Computed values

monoclinic ScTiMn3Fe (C2/m)
functional: r²SCAN
maximum local magnetic moment: 2.93 μ_B
magnetization: 0.48 T
magnitude of the spin polarisation P at the Fermi energy: 13 %

triclinic HfC2O5 (P-1)
functional: r2SCAN+rVV10
enthalpy of formation: -2.12 eV/atom

MgAl2Se4 (R-3m)
functional: r2SCAN+rVV10
computed lowest direct bandgap: 1.70 eV

cubic Ti5Cu8Ga3 (Pm-3m)
functional: PBEsol, Reuss's bound at 300 K
PBEsol-calculated K_Reuss at 300 K: 140.5 GPa

triclinic Mg6CoFe17O31N (P1)
functional: r²SCAN
volume: 10.6 A^3/atom

orthorhombic Nb3N5 (Cmcm)
functional: r2SCANh
computed lowest direct bandgap: 1.97 eV
calculated density: 5.68 g/cm^3

monoclinic BaRuF5 (P2_1/c)
functional: HSE
computed lowest direct bandgap: 1.89 eV

orthorhombic ZnGeN2 (Pna21)
functional: HSE
computed VBM–CBM gap: 3.28 eV
expt.: band gap 3.2 eV (powder, diffuse reflectance at room temperature)

trigonal RbLiCl2 (P3_121)
functional: r²SCAN
calculated density: 2.30 g/cm^3
energy relative to competing phases: 10 meV/atom
energy of cohesion: 3.38 eV/atom

La3GdO (Pm-3m), (221) surface
functional: r2SCAN+rVV10
specific surface energy: 1.07 J m-2

cubic Ti5Fe8Ge3 (Pm-3m)
functional: r²SCAN
net spin moment: 0.00 μB/atom

rhombohedral scandium orthoaluminate (R3c)
functional: r²SCAN
enthalpy of formation: -3.53 eV/atom

orthorhombic Cu2CoO2 (Cccm)
functional: r2SCAN+U
volume: 16.5 A^3/atom

tetragonal Sc4As3(110) (P4/nmm)
functional: r2SCAN+rVV10
work function Φ: 3.31 eV

orthorhombic vanadium phosphorus trisulfide (Pnnm)
functional: HSE
computed lowest direct bandgap: 2.41 eV

triclinic LaNbSe4 (P-1)
functional: r2SCAN+rVV10
calculated density: 6.19 g/cm^3
energy relative to competing phases: 75 meV/atom
energy of cohesion: 5.09 eV/atom
electronic density of states at the Fermi level N(E_F): 0.16 per eV per atom